{"formula": "Cs2AlGaC4O12", "sg": "P-1, #2", "xc": "rMS-RPBEl", "calculated direct band gap [eV]": 4.363}
{"formula": "Hg2Cd3Te5", "sg": "R3m, #160", "case": "-1% (11-20) biaxial strain", "xc": "HSE06", "calculated direct band gap [eV]": 0.684, "strain energy [meV atom⁻¹]": 1.706, "half-trace of the in-plane stress tensor (compression negative) [GPa]": -0.696}
{"formula": "C4H5F3O3", "sg": "P-1", "case": "at 6 GPa", "xc": "TPSSh", "calculated direct band gap [eV]": 6.158}
{"formula": "cubic mercury telluride", "sg": "F-43m, #216", "case": "-2% (110) biaxial strain", "xc": "B1WC", "remark": "doubtful: the k-mesh, or the interpolation on it, may be too coarse", "calculated direct band gap [eV]": 0.341, "experiment": "unstrained HgTe (F-43m): band gap = 0 eV (a semimetal, at an unstated temperature)"}
{"formula": "KAuS2", "sg": "Cmcm, #63", "case": "fixed RbAuS2 cell", "xc": "HSE06", "calculated direct band gap [eV]": 2.369, "hole effective mass (harmonic mean over directions) [m_0]": 1.197}
{"formula": "C7H5NS5", "sg": "P-1, #2", "xc": "M06-SX", "remark": "doubtful: the cells may differ in a second way, such as a distortion that only some of them made, so their differences needn't come from the stated change", "calculated direct band gap [eV]": 2.227}
{"formula": "YLuTa2N4O2", "sg": "Fmm2, #42", "xc": "HSE06", "calculated direct band gap [eV]": 1.936, "hole effective mass (harmonic mean over directions) [m_0]": 0.357, "median photon energy of the optical transitions [eV]": 5.735}
{"formula": "GeBiSe3", "sg": "R-3, #148", "xc": "evGW@r2SCAN", "calculated direct band gap [eV]": 1.308}